First-principles data

RbMgI2Br (space group P4/mbm, #127)
functional: HSE
calculated band-gap energy: 2.63 eV

LiTlCl4 (space group C2/m, #12)
functional: r2SCAN+rVV10
net magnetization: 0.00 μB/atom

NaAgO (space group I4/mmm, #139)
functional: r²SCAN
calculated density: 4.77 g/cm³
energy above the convex hull of competing phases: -37 meV atom⁻¹
atomization energy per atom: 3.17 eV/atom

KFeSe2 (space group P21/c), transition: Néel
functional: r2SCAN fit to orders, Monte Carlo
antiferromagnetic ordering temperature T_N by total-energy mapping: 585 K
measured: KFeSe2 (C2/c): Néel temperature 310 K

skutterudite cobalt triphosphide
functional: GGA-PBE
atomic volume: 14.4 Å³ per atom
measured: volume 14.33 Å³/atom (diffraction)

NaZnH3 (space group C2/c, #15)
functional: r²SCAN
G: 14.8 GPa
modulus of elasticity: 37 GPa

Mn2CoAl3 (space group P4/mmm, #123)
functional: r²SCAN
formation energy: -0.38 eV/atom

Rb2KRhF6 (space group Fm-3m, #225)
functional: r²SCAN
atomic volume: 17.6 Å³ per atom
measured: volume 17.48 Å³/atom (diffraction)

RbLuS2 (space group P63/mmc, #194)
functional: r²SCAN
calculated density: 5.16 g/cm³
energy above the convex hull of competing phases: -196 meV atom⁻¹
atomization energy per atom: 4.85 eV/atom

K5Co2Fe3O10 (space group I-4, #82)
functional: r2SCAN+U
formation energy: -1.65 eV/atom

Sc2MnGa6 (space group Fm-3m, #225)
functional: r²SCAN
calculated density: 6.08 g/cm³
energy above the convex hull of competing phases: 40 meV atom⁻¹
atomization energy per atom: 3.59 eV/atom
Fermi-level density of states: 0.26 per eV per atom

RbMn2CrO6 (space group C2/m, #12)
functional: r²SCAN
largest atom-resolved magnetic moment: 2.50 μ_B
magnetic polarization J: 0.00 T
spin polarization ratio at the Fermi energy (absolute value): 0.0 %
lowest energy among non-FM spin configurations, referenced to FM: -30 meV per magnetic atom

MoP2O7 (space group P21)
functional: r2SCAN+U
net magnetization: 0.20 μB/atom

EuAl2H8 (space group C2/m, #12)
functional: r²SCAN
formation energy: -0.22 eV/atom

WTe2 (tungsten ditelluride) (space group Pnma, #62)
functional: r2SCAN+D4
formation energy: -0.12 eV/atom
measured: WTe2 (Pmn21): formation enthalpy -0.131 eV/atom (single crystal, 298.15 K, fluorine combustion calorimetry)

Li2BeB2O5 (space group C2221)
functional: r²SCAN
net magnetization: 0.00 μB/atom

KCu3Si4O12 (space group C2/m)
functional: r²SCAN
calculated density: 3.74 g/cm³
atomization energy per atom: 5.45 eV/atom
Fermi-level density of states: 0.206 per eV per atom

BaB2O3F2 (space group P21, #4)
functional: GGA-PBE
formation energy: -2.95 eV/atom

BaNi2F6 (space group Fm-3m), double counting: following, kelvin: 600
functional: PBEsol+DMFT at 600 K, paramagnetic
energy gap from paramagnetic DMFT: 6.9 eV
largest dynamically screened local magnetic moment along a single axis in the paramagnetic phase (DMFT): 1.9 μ_B
maximum DMFT instantaneous local moment √⟨m_z²⟩: 1.95 μ_B

PdTeS (space group Pc)
functional: HSE
calculated smallest valence-to-conduction band separation at the same k-point: 1.01 eV

Ni4MnO5 (space group C2/c, #15)
functional: r2SCAN+U
formation energy: -1.38 eV/atom

MgOsGe2 (space group P42/mnm, #136)
functional: r²SCAN
net magnetization: 0.00 μB/atom

KSrCeBiO6 (space group F-43m, #216)
functional: HSE
calculated smallest valence-to-conduction band separation at the same k-point: 3.69 eV

CePtGe (space group Pnma, #62)
functional: r²SCAN
calculated density: 10.86 g/cm³
energy above the convex hull of competing phases: 9 meV atom⁻¹
atomization energy per atom: 5.67 eV/atom
Fermi-level density of states: 0.94 per eV per atom

CeCu3Co4O12 (space group Im-3, #204)
functional: r2SCAN+U
formation energy: -1.41 eV/atom

LaPtSb (space group F-43m)
functional: r2SCAN+rVV10
compression modulus: 96 GPa

Li6Ni13Si6O32 (space group C2/m)
functional: r2SCAN+U
remark: the magnetic order is undecided
net magnetization: 0.32 μB/atom

CdFe2F6 (space group C2/m, #12)
functional: r2SCAN+U
remark: the magnetic order is undecided
largest atom-resolved magnetic moment: 3.45 μ_B
magnetic polarization J: 0.00 T
lowest energy among non-FM spin configurations, referenced to FM: 0.0 meV per magnetic atom

Sb2O5 (antimony pentoxide) (space group Fdd2, #43)
functional: r²SCAN
calculated density: 6.31 g/cm³
atomization energy per atom: 4.10 eV/atom
measured: Sb2O5 (C2/c): density 6.7 g/cm³, cohesive energy 4.2 eV per atom

CsCaYF6 (space group F-43m, #216)
functional: r²SCAN
atomic volume: 19.6 Å³ per atom

Ta2H (ditantalum hydride) (space group C222, #21)
functional: r²SCAN
atomic volume: 12.8 Å³ per atom

RbFeF4 (rubidium tetrafluoroferrate(III)) (space group P4/mmm, #123)
functional: a test of r2SCAN+U's magnetic order (no splitting calculated)
HSE06 mean altermagnetic band splitting: 0.000 eV